Computed values

r2SCAN+rVV10 gives the (0 1 0) facet of C<sub>7</sub>H<sub>7</sub>KO<sub>6</sub>S (P-1) (terminated by H over O, from the bulk band edges) an ionization potential (IP) of 6.70 eV. r²SCAN gives the (0 1 1) facet of Ba<sub>3</sub>MgGeN<sub>4</sub> (Pnna) (terminated by Ge over BaN, from the bulk band edges) an ionization potential (IP) of 3.24 eV. HSE predicts that the (1 1 0) facet of Ba<sub>2</sub>NiRhO<sub>6</sub> (Fm-3m) (terminated by 2 O over Ba<sub>2</sub>NiRhO<sub>2</sub>, from the bulk band edges) has an ionization potential (IP) of 6.56 eV. HSE gives the (1 0 1) facet of CuGaTeSe (I2<sub>1</sub>2<sub>1</sub>2<sub>1</sub>) (terminated by Te over Ga, from the bulk band edges) an ionization potential (IP) of 5.28 eV. r2SCAN+rVV10 predicts that the (100) surface of K3SbSe3 (P213) (ending in Se over 2 K, from the bulk band edges) has an ionization potential (IP) of 4.39 eV. r²SCAN gives the (1 1 0) facet of silicon dioxide (SiO<sub>2</sub>) (I-43m) (terminated by half a plane of O over 2 Si, from the bulk band edges) an ionization potential (IP) of 10.76 eV. In experiments on SiO2 (amorphous), the ionisation energy is 9.4 eV. HSE predicts that the (0001) facet of RbMg(CO<sub>3</sub>)F (P-62m) (terminated by MgCO<sub>3</sub> over RbF, from the bulk band edges) has an ionization potential (IP) of 7.19 eV. r²SCAN predicts that the (0 1 0) facet of Mg<sub>2</sub>WO<sub>5</sub> (Cmcm) (terminated by 2 O over 2 Mg, from the bulk band edges) has an ionization potential (IP) of 7.39 eV. HSE gives the (0 1 -2) facet of C<sub>18</sub>H<sub>20</sub>Cu<sub>2</sub>I<sub>2</sub>N<sub>2</sub>O<sub>4</sub>S<sub>2</sub> (P-1) (terminated by H over H, O, C, H, H, HI, CH, H, C<sub>2</sub>OH and CNS, from the bulk band edges) an ionization potential (IP) of 5.38 eV. HSE gives the (110) surface of GaAlN2 (I-42d) (ending in GaAlN2 over GaAlN2, from the bulk band edges) an ionization potential (IP) of 6.71 eV. HSE predicts that the (01-11) facet of hexagonal perovskite Ba<sub>5</sub>Nb<sub>4</sub>O<sub>15</sub> (terminated by Ba over O, from the bulk band edges) has an ionization potential (IP) of 5.57 eV. r²SCAN predicts that the (10-12) facet of MgBe<sub>2</sub>N<sub>2</sub> (P-3m1) (terminated by N over Be, from the bulk band edges) has an ionization potential (IP) of 5.07 eV. HSE predicts that the (001) surface of BaY2Si2O7F2 (P-1) (ending in Y over F, from the bulk band edges) has an ionization potential (IP) of 7.00 eV. HSE predicts that the (1 0 0) facet of perovskite strontium tin oxide (Pnma) (terminated by O over SrSnO, from the bulk band edges) has an ionization potential (IP) of 7.58 eV. When SrSnO3 (Pnma) is measured, the ionisation energy is 8.024 eV (film, 11 nm, in situ UPS). r2SCAN+rVV10 predicts that the (1 1 0) facet of Rb<sub>4</sub>P<sub>21</sub>I (Cmcm) (terminated by half a plane of P over I, from the bulk band edges) has an ionization potential (IP) of 4.88 eV. HSE gives the (01-12) facet of Ba<sub>2</sub>LaSbO<sub>6</sub> (R-3) (terminated by O over 2 Ba, from the bulk band edges) an ionization potential (IP) of 4.97 eV. r2SCAN+U predicts that the (3 1 0) facet of Mg<sub>3</sub>NiO<sub>4</sub> (Pm-3m) (terminated by half a plane of Mg<sub>2</sub>O<sub>2</sub> over MgO (out of MgNiO<sub>2</sub>) and Mg<sub>2</sub>O<sub>2</sub>, from the bulk band edges) has an ionization potential (IP) of 5.18 eV. HSE predicts that the (0 1 0) facet of MgZn<sub>2</sub>Se<sub>3</sub> (Cc) (terminated by MgZnSe<sub>2</sub> over Zn<sub>2</sub>Se<sub>2</sub>, from the bulk band edges) has an ionization potential (IP) of 6.43 eV. r2SCAN+rVV10 gives the (0 0 1) facet of ScAs<sub>3</sub>S<sub>6</sub> (P2<sub>1</sub>/m) (terminated by S (out of AsS<sub>2</sub>) over AsS (out of AsS<sub>2</sub>) and As, from the bulk band edges) an ionization potential (IP) of 5.63 eV. r²SCAN predicts that the (1 1 -1) facet of Ba<sub>2</sub>LaNbO<sub>6</sub> (C2/m) (terminated by O over 2 Ba, from the bulk band edges) has an ionization potential (IP) of 4.03 eV. HSE gives the (10-14) facet of LiRuF<sub>6</sub> (R-3) (terminated by F over F, from the bulk band edges) an ionization potential (IP) of 10.59 eV. r2SCAN+U gives the (01-12) facet of Rb<sub>3</sub>Cr(OH)<sub>6</sub> (R-3c) (terminated by half a plane of Rb over H, from the bulk band edges) an ionization potential (IP) of 3.24 eV. r²SCAN predicts that the (0 1 0) facet of RbSbO<sub>2</sub> (C2/c) (terminated by Rb over Sb, from the bulk band edges) has an ionization potential (IP) of 3.86 eV. HSE predicts that the (1 1 0) facet of CaAgGe<sub>2</sub>O<sub>6</sub> (C2/c) (terminated by O over Ca, from the bulk band edges) has an ionization potential (IP) of 7.14 eV.